| Crystal | Space group | Case | Theory | Compression modulus [GPa] | observed |
|---|---|---|---|---|---|
| hexagonal InGaS2 | P-6m2 | - | optB88-vdW | 29 | - |
| δ-VN | - | - | LDA | 361 | VN (Fm-3m): bulk modulus = 267.7 GPa (film, from elastic constants measured by line-focus acoustic microscopy) |
| monoclinic InGaSb2 | Cm | - | PET-MAD-S 1.6 (machine-learned potential) | 45 | - |
| GaBi | F-43m | on the lattice of GaSb | PET-MAD-S 1.6 (machine-learned potential) | 66 | - |
| face-centered cubic Ru | - | - | PBE | 311 | Ru (hcp, P63/mmc): bulk modulus = 320.8 GPa |
| Sn4Si | R-3m | - | r²SCAN | 49 | - |
| B2 AgCd | - | - | PBE | 75 | - |
| scheelite NaReO4 | - | - | r²SCAN | 32 | - |
| Ruddlesden-Popper Ba2ZrO4 | - | - | PBE | 106 | - |
| tetragonal CaMgNb2P4 | P4/mmm | - | MACE-MPA-0 (machine-learned potential) | 90 | - |
| monoclinic Ti2SnMoS8 | C2/m | - | PET-MAD-S 1.6 (machine-learned potential) | 37 | - |
| rhombohedral InP | R-3m | - | GFN1-xTB (tight binding) | 50 | InP (F-43m): bulk modulus = 71 GPa (from measured elastic constants) |
| trigonal PbSi5 | P3m1 | - | PBEsol | 72 | - |
| monoclinic Ag2BiAsS4 | C2/m | - | PET-OMat-S+D3(BJ) (machine-learned potential) | 73 | - |
| trigonal GaVCGe | P3m1 | - | MACE-MPA-0 (machine-learned potential) | 80 | - |
| tetragonal Ga2AlPAs2 | I-4m2 | - | PBE | 68 | - |